{"formula": "Fe2Co", "sg": "Fmmm", "case": "(100) surface, 5.6 Å film", "xc": "LDA", "magnetic moment per atom [μB/atom]": 2.3}
{"formula": "CrMnB8", "sg": "C2/m", "case": "(100) surface, 5.4 Å film", "xc": "r2SCAN+rVV10", "magnetic moment per atom [μB/atom]": 0.3}
{"formula": "CoFe", "sg": "No. 65", "case": "(010)-oriented surface, 6.0 Å slab", "xc": "PBE", "magnetic moment per atom [μB/atom]": 2.2}
{"formula": "L12 Fe₃Ni", "case": "(111)-oriented surface, 8.0 Å slab", "xc": "vdW-DF", "magnetic moment per atom [μB/atom]": 2.1}
{"formula": "rhombohedral CrCl3", "sg": "R-3", "case": "sheet, 1 layer", "xc": "r2SCAN+rVV10", "magnetic moment per atom [μB/atom]": 0.8}
{"formula": "YMn2GeC", "sg": "Cmcm", "case": "(100) surface, 3.7 Å film", "xc": "PBEsol", "magnetic moment per atom [μB/atom]": 0.7}
{"formula": "Mn₂GaSi", "sg": "No. 31", "case": "(100)-oriented surface, 3.8 Å slab", "xc": "LDA", "magnetic moment per atom [μB/atom]": 1.3}
{"formula": "L12 Fe3Pt", "sg": "Pm-3m", "case": "(111) surface, 8.6 Å film", "xc": "vdW-DF-cx", "magnetic moment per atom [μB/atom]": 2.2}
{"formula": "MnFePBr", "sg": "No. 25", "xc": "rVV10", "magnetic moment per atom [μB/atom]": 1.0}
{"formula": "CaMnSi", "sg": "P4/nmm", "case": "(100) surface, 9.8 Å film", "xc": "RPBE", "magnetic moment per atom [μB/atom]": 0.8}
{"formula": "InCr₃O₄Cl₄", "case": "two-dimensional (2D) nanosheet", "xc": "LDA", "magnetic moment per atom [μB/atom]": 0.8}
{"formula": "K2NiF4-type Sr₂VO₄", "xc": "r2SCAN+rVV10", "magnetic moment per atom [μB/atom]": 0.1}
{"formula": "CrTaO₄", "sg": "No. 109", "case": "(110)-oriented surface, 9.3 Å slab", "xc": "HSE06", "magnetic moment per atom [μB/atom]": 0.5}
{"formula": "CoNiCu", "sg": "No. 12", "case": "(100)-oriented surface, 6.1 Å slab", "xc": "PBE", "magnetic moment per atom [μB/atom]": 0.7}
{"formula": "Fe₂Ni", "sg": "No. 139", "case": "(110)-oriented surface, 5.3 Å slab", "xc": "PBE", "magnetic moment per atom [μB/atom]": 2.1}
{"formula": "LaFeO3", "sg": "Pm-3m", "observed": "LaFeO3 (orthorhombic perovskite, Pnma): saturation moment per atom 0.0088 μB (single crystal, in a saturating field, weak ferromagnetic moment of canted antiferromagnet, bulk)", "xc": "PBEsol", "magnetic moment per atom [μB/atom]": 0.5}
{"formula": "PtNi₂", "sg": "No. 71", "case": "(001)-oriented surface, 7.7 Å slab", "xc": "r2SCAN", "magnetic moment per atom [μB/atom]": 0.7}
{"formula": "Cu2MnGeS4", "sg": "Pmn21", "xc": "HSEsol", "magnetic moment per atom [μB/atom]": 0.6}
{"formula": "FeMoSi₂", "sg": "No. 4", "case": "(100)-oriented surface, 13.9 Å slab", "xc": "PBEsol", "magnetic moment per atom [μB/atom]": 0.2}
{"formula": "Co₃B", "sg": "No. 62", "case": "(100)-oriented surface, 7.6 Å slab", "xc": "optB86b-vdW", "magnetic moment per atom [μB/atom]": 0.9}
{"formula": "Co₂Pd", "sg": "No. 164", "case": "(112̄0)-oriented surface, 5.3 Å slab", "xc": "PBE", "magnetic moment per atom [μB/atom]": 1.3}
{"formula": "VFe₂Co", "sg": "No. 123", "case": "(110)-oriented surface, 6.1 Å slab", "xc": "PBEsol", "remark": "doubtful", "magnetic moment per atom [μB/atom]": 1.1}
{"formula": "CdCl2-type NiCl₂", "sg": "No. 166", "case": "two-dimensional (2D) nanosheet, 2 layers thick", "xc": "rev-vdW-DF2", "magnetic moment per atom [μB/atom]": 0.7}
{"formula": "NiFe", "case": "(110) slab, ~10 Å thick, outermost Fe replaced by Al", "xc": "PBE", "magnetic moment per atom [μB/atom]": 1.0}
{"formula": "MnPdGe", "case": "(10-10) film, about 10 Å thick", "xc": "RPBE", "magnetic moment per atom [μB/atom]": 1.2}
{"formula": "EuZn2As2", "sg": "P-3m1", "observed": "saturation moment per atom 1.4 μB (trigonal, single crystal, 2 K, VSM magnetization)", "xc": "PBEsol", "magnetic moment per atom [μB/atom]": 1.4}
{"formula": "MnFe₂Ni₉", "sg": "No. 164", "case": "(0001)-oriented surface, 6.1 Å slab", "xc": "PBEsol", "magnetic moment per atom [μB/atom]": 1.2}
{"formula": "NiIr₃", "sg": "No. 221", "xc": "rSCAN", "magnetic moment per atom [μB/atom]": 0.6}
{"formula": "NiAs-type CrTe", "case": "(101̄0)-oriented surface, 10.5 Å slab", "xc": "PBEsol", "magnetic moment per atom [μB/atom]": 1.9}
{"formula": "MnBi", "sg": "No. 194", "case": "(101̄0)-oriented surface, 7.3 Å slab", "xc": "r2SCAN", "magnetic moment per atom [μB/atom]": 1.9}
{"formula": "Mn2Cu3", "sg": "C2/m", "case": "(100) surface, 11.0 Å film", "xc": "PBEsol", "magnetic moment per atom [μB/atom]": 1.4}
{"formula": "Fe₂CoNi", "sg": "No. 47", "case": "(110)-oriented surface, 4.1 Å slab", "xc": "PBEsol", "magnetic moment per atom [μB/atom]": 2.1}